r²SCAN+D3(BJ) gives Mo3ReS6Se2 (P3m1) a volume of 18.3 Å³ per atom.
r2SCAN predicts that VWNbO6 (Cm) has a net moment of 0.27 μB per atom.
PBEsol gives ZrSiGe2 (P-4m2) (remark: without LO-TO splitting) a top optical phonon of 325 cm⁻¹.
PET-OMAD-S+D3(BJ) (machine-learned potential) gives antimony triselenide (Pnma) ((100) in-plane biaxial strain of -1%) a volume of 24.3 Å³ per atom. Experimentally, unstrained Sb2Se3 (Pnma) has a volume of 27.09 Å³/atom (diffraction).
GFN1-xTB (tight binding) predicts that W2MoReS8 (P-6m2) (remark: doubtful: it relaxed to a cell whose proportions differ from the given one's by over 8%) has a density of states within about 0.4 eV of the Fermi level of 0.221 states/eV per atom.
LDA (VWN) predicts that an isolated sheet of Pb3GeSSe2Te has a computed smallest direct gap of 1.026 eV.
PBEsol gives Ti2NBr (P-6m2) (-2% biaxial strain in the (0001) plane) a strain normal to the (0001) plane of 0.855 %.
PBE gives Y4MgZnTe8 (F-43m) (at 0.5 GPa) a lattice constant a of 12.43 Å, a density of 5.066 g/cm³, a mean distance to the nearest neighbour of 2.838 Å and a mean distance from the Te site to its first shell of neighbours of 2.936 Å.
PBEsol predicts that fcc ruthenium has a density of states within about 0.2 eV of the Fermi level of 1.050 states/eV per atom, a mean Fermi velocity of 6.935 10⁵ m/s, a shear modulus (Hill average) of 204.8 GPa, a Young's modulus (Hill average) of 513.3 GPa, an elastic constant C11 of 526.4 GPa and an elastic constant C12 of 256.4 GPa. In the lab, Ru (hcp, P63/mmc) shows a shear modulus of 173 GPa and a Young's modulus of 422 GPa.
PBE+U predicts that PbNiBO4 (Ccc2) has a volume of 14.9 Å³ per atom.
r2SCAN gives FeZrVO6 (C2/m) a largest spin moment on one atom of 4.080 μB.
PBEsol gives B2 NiMn a density of 7.985 g/cm³, a mean distance to the nearest neighbour of 2.485 Å, a lattice constant a of 2.870 Å and a mean distance from the Mn site to its 8 nearest neighbours of 2.485 Å. In experiments on NiMn (Pm-3m), a = 2.98 Å (diffraction).
PBEsol predicts that MnS (I-4m2) (+2% biaxial strain in the (001) plane) has a largest spin moment on one atom of 3.789 μB, an energy relative to the unstrained cell of 2.613 meV/atom and a mean in-plane stress, positive in tension of 1.203 GPa. In the lab, unstrained MnS (α, Fm-3m) shows an ordered moment of 5 μB (for Mn, low temperature, neutron diffraction).
PBE predicts that Li2P2Te3S3 (Cm) has a computed band gap of 1.15 eV.
PET-OMAD-S (machine-learned potential) predicts that ε-Ag3Sn (Pmmn) ((001) in-plane biaxial strain of +0.8%) has a volume of 18.2 Å³ per atom. In the lab, unstrained Ag3Sn (Pmmn) shows a volume of 18.49 Å³/atom (diffraction).
PBEsol gives lanthanum monosulfide (Fm-3m) (lattice parameters set to YS values) a density of states within about 0.2 eV of the Fermi level of 0.437 states/eV per atom and a mean Fermi velocity of 8.544 10⁵ m/s.
PET-MAD-S 1.6 (machine-learned potential) gives Pb2SSe (C2/m) a volume of 28.1 Å³ per atom.
PBEsol gives Cd2Sn2AsP3 (Cm) (remark: doubtful: it includes the strain energy of another functional's geometry) an energy of formation of -0.05 eV per atom.
HSE06@PBE predicts that a sheet of Mo2S3Te has a computed smallest direct gap of 2.032 eV.
GW (G0W0 from PBE) gives NaLiBi2O6 (R32) a computed band gap of 1.20 eV.
PET-OMat-S+D3(BJ) (machine-learned potential) gives ZrSnO4 (Cmmm) a volume of 12.7 Å³ per atom.
GFN1-xTB (tight binding) predicts that Ge3Si5 (Amm2) ((100) in-plane biaxial strain of +2%) has a volume of 23.4 Å³ per atom.
PBEsol predicts that PtNiCu6 (P4/mmm) ((001) in-plane biaxial strain of +4.5%) has a density of states within about 0.2 eV of the Fermi level of 0.442 states/eV per atom and a mean in-plane stress, positive in tension of 1.536 GPa.
PBE predicts that In2Ga3AlN6 (Pm) ((001) in-plane biaxial strain of -0.75%) has a computed smallest direct gap of 0.594 eV.
PBEsol predicts that HfTiGe2 (Pmma) ((001) in-plane biaxial strain of +1.2%) has a lattice constant a of 7.640 Å, a lattice constant b of 3.835 Å, a lattice constant c of 4.653 Å, a density of 9.052 g/cm³, a mean distance to the nearest neighbour of 2.708 Å and a shortest distance from Ge to its first shell of neighbours of 2.708 Å.
r2SCAN gives 2H-silicon ((0001) in-plane biaxial strain of +3.6%) a volume of 21.4 Å³ per atom. When unstrained Si (Fd-3m) is measured, the volume is 20.02 Å³/atom (diffraction).
rigid-ion Morse (force field) predicts that BaFe2TiO6 (R3) ([0001] axis strained uniaxially by -1%) has a volume of 11.8 Å³ per atom.
HSE06@PBE predicts that weberite-type Y3TaO7 (C222_1) has a computed smallest direct gap of 5.721 eV.
MS2 predicts that sodium chloride ([001] axis strained uniaxially by +2%) has a volume of 22.1 Å³ per atom. Measurements on unstrained NaCl (Fm-3m) find a volume of 22.43 Å³/atom (diffraction).
PET-OMat-S (machine-learned potential) gives Mn2PtPd2Ni3 (Pmm2) an energy of formation of -0.20 eV per atom.
PBEsol+D3(BJ)-ATM gives GeSiC2 (P-6m2) ([0001] axis strained uniaxially by +0.5%) a mean electron mass of 0.36 electron masses.
PBEsol gives Pb2FeNbO6 (P4/mmm) a density of states within about 0.2 eV of the Fermi level of 0.325 states/eV per atom, a spin polarisation near the Fermi level of -48.32 % and a largest spin moment on one atom of 2.938 μB. When PbFe0.5Nb0.5O3 (alloy, rhombohedral perovskite, R3) is measured, the ordered moment is 0.8 μB (polycrystal, for Fe, 77 K, neutron diffraction).